{"formula": "CrNi3", "sg": "Pmmm", "xc": "MACE-MPA-0 (machine-learned potential)", "lowest zone-center optical phonon frequency (negative if imaginary) [cm^-1]": 129.3}
{"formula": "tetragonal tristrontium aluminate", "sg": "I4/mmm, no. 139", "case": "ε_biax = -1.2% in the (100) plane", "xc": "LDA", "CBM effective mass [mₑ]": 0.56}
{"formula": "SiO2", "sg": "Cc", "case": "-0.75% biaxial strain in the (001) plane", "experimental value": "SiO2 (Cc): a = 18.49, b = 4.991 Å (single crystal, single-crystal X-ray diffraction, on the paper's own axes); unstrained SiO2 (low tridymite (monoclinic), Cc): density = 2.26 g/cm³", "xc": "HSE06", "cell parameter a [Å]": 5.061, "lattice parameter b [Å]": 8.711, "lattice constant c [Å]": 8.393, "volumetric mass density [g/cm³]": 2.158, "mean nearest-neighbour distance [Å]": 1.605, "minimum first-shell distance around O [Å]": 1.602}
{"formula": "tetragonal InGa2BN4", "sg": "P-4m2, no. 115", "xc": "HSE06", "theoretical E_g [eV]": 2.36}
{"formula": "Ag2SnSSe2", "sg": "Cmc21", "case": "+2.25% shear strain between [010] and [100]", "xc": "PBEsol", "E(ε) − E(0) [meV per atom]": 0.497, "stress in shear [GPa]": 0.277}
{"formula": "orthorhombic PbSi5Ge6", "sg": "C222, no. 21", "xc": "r²SCAN", "ΔH_f [eV per atom]": 0.09}
{"formula": "tetragonal Ti3Cu4", "sg": "I4/mmm, no. 139", "case": "ε_biax = +2.4% in the (001) plane", "xc": "r²SCAN", "net spin moment [Bohr magnetons per atom]": 0.06}
{"formula": "hexagonal PtNi7", "sg": "P-6m2, no. 187", "case": "uniaxially strained by +1.5% along [11-20], zero transverse strain", "xc": "r²SCAN", "density of states within about 0.2 eV of the Fermi energy [states/eV per atom]": 1.506, "spin polarisation in the vicinity of the Fermi level [%]": -79.91, "maximum site-projected spin moment [Bohr magnetons]": 0.783}
{"formula": "rhombohedral elemental fluorine", "sg": "R-3m, no. 166", "case": "at 6 GPa", "xc": "r2SCAN+D4", "remark": "doubtful", "direction-averaged hole mass m_h (harmonic mean) [mₑ]": 2.991}
{"formula": "monoclinic K2LiCuPbO4", "sg": "Cm, no. 8", "xc": "MACE-MPA-0 (machine-learned potential)", "ΔH_f [eV per atom]": -1.25}
{"formula": "Ba2ScBiO6", "sg": "P4/mmm", "case": "P4/mmm order with 67% unlike pairs", "xc": "r2SCAN0", "theoretical E_g [eV]": 3.06}
{"formula": "monoclinic MoSnS2Se2", "sg": "C2/m, no. 12", "xc": "r2SCAN+rVV10", "average volume per atom [Å³ per atom]": 22.3}